With PBEsol, we obtain for CoMn (P3m1, No. 156) ((10-10) biaxial strain, ε = +1.2%) a density of states within about 0.2 eV of the Fermi level of 1.434 states/eV per atom, a mean Fermi velocity of 2.415 10⁵ m/s, a spin polarisation near the Fermi level of -2.44 %, a largest spin moment on one atom of 1.269 μB, an energy relative to the unstrained cell of 4.087 meV/atom and a mean in-plane stress, positive in tension of 5.214 GPa.
Calculations on S (sulphur) (C2/m, No. 12) with QSGW yield a computed band gap of 1.9 eV. Experimentally, S (orthorhombic, Fddd) has a band gap of 2.6 eV.
With PET-OMat-S (machine-learned potential), we obtain for SrMgZnSi2 (P4/nmm, No. 129) a volume of 21 Å³ per atom.
With HSE06, we obtain for RbCuC2 (P4/mmm) a density of 2.772 g/cm³, a mean distance to the nearest neighbour of 1.909 Å, a lattice constant a of 4.571 Å, a lattice constant c of 4.961 Å and a mean distance from the Cu site to its 2 nearest neighbours of 1.859 Å. When RbCuC2 (P4/mmm) is measured, a = 4.431, c = 4.934 Å (10 K, time-of-flight neutron powder diffraction).
Calculations on Ga6O (R-3m, No. 166) with r2SCAN yield a density of 5.049 g/cm³, a mean distance to the nearest neighbour of 2.100 Å, a lattice constant a of 7.337 Å, a lattice constant c of 18.38 Å and a mean distance from the Ga site to its first shell of neighbours of 2.479 Å.
With MS-PBEl, we obtain for K2TiN2 (P-3m1) (+2.4% biaxial strain in the (0001) plane) a computed band gap of 0.0 eV.
Calculations on Ni6Ga2Al (C2/m) with r2SCAN yield a density of states within about 0.2 eV of the Fermi level of 0.765 states/eV per atom.
Calculations on C14H10N4S4 (P-1, No. 2) (at a pressure of 1 GPa) with rVV10 yield a density of 1.792 g/cm³, a mean distance to the nearest neighbour of 1.211 Å and a mean distance from the S site to its first shell of neighbours of 1.717 Å.